First-principles data

Compound, Space group, Case, Method, Volume [Å³ per atom], experimental value
CsPbI3, P4/mbm, -, GGA-PBEsol, 47.2, "CsPbI3 (Pnma): volume = 44.51 Å³/atom (295 K, diffraction)"
Au8Zn2Ga, C2/m, -, r²SCAN, 17.0, -
TiCo2CuAlGa, Amm2, -, GGA-PBEsol, 12.2, -
PH3, Ama2, -, HSE06+D3(BJ), 13.6, -
Au3Ag2Zn, Cmmm, -, r²SCAN, 16.9, -
Pu4BiN3, Pm-3m, -, r²SCAN, 20.7, -
Cu3Pd3In2SnSb, Pm, ε_biax = +1.5% in the (001) plane, GGA-PBEsol, 17.9, -
Ca2Pd3AgGa4, P-4m2, -, MACE-MPA-0 (machine-learned potential), 19.8, -
Sc3In, Pm-3m, -, GGA-PBEsol, 22.1, Sc3In (P63/mmc): volume = 23.13 Å³/atom (diffraction)
ordered K2CuAs0.5Sb0.5, Amm2, uniaxially strained by -2% along [100], r²SCAN, 30.0, -
Bi5SiS4, I4/m, -, BLYP, 29.1, -
Mn2CuAl5, Amm2, -, SevenNet-l3i5 (machine-learned potential), 13.9, -